| formula | symmetry | theory | volume [Å³/atom] | expt. |
|---|---|---|---|---|
| rhombohedral Au3TeBr | R3m | r2SCAN+rVV10 | 27.1 | - |
| orthorhombic Ni3Pt | Pnma | r2SCAN | 12.0 | - |
| orthorhombic Ti5W3B4N4 | Amm2 | r2SCAN | 10.0 | - |
| Li2MnI4 | I-42m | r2SCAN+U | 37.0 | - |
| rhombohedral Y2PS | R-3m | r2SCAN | 22.1 | - |
| SnClF | R-3 | r2SCAN+rVV10 | 23.0 | SnClF (Pnma): volume 22.59 Å³/atom (diffraction) |
| BiSb2O4Cl | P4/mmm | r2SCAN+rVV10 | 16.1 | - |
| half-Heusler HfPdSn | F-43m | r2SCAN | 21.0 | volume 20.83 Å³/atom (diffraction) |
| tetragonal BaCr2H4O | I4mm | r2SCAN | 13.4 | - |
| trigonal Tl2PbTeBr2 | P3m1 | r2SCAN | 36.6 | - |
| Ca3CuOsO6 | R-3c | r2SCAN | 12.3 | - |
| orthorhombic LaIr2BeB | Fdd2 | PBE | 16.2 | - |
| Rb2Li5B7O14 | Ama2 | r2SCAN | 10.9 | volume 10.79 Å³/atom (296 K, diffraction) |
| tetragonal CeCd | P4/mmm | r2SCAN | 29.3 | CeCd (Pm-3m): volume 28.76 Å³/atom (diffraction) |
| tetragonal RePt | P4/mmm | r2SCAN | 14.8 | - |
| rhombohedral Be2NH | R-3m | PBE | 7.1 | - |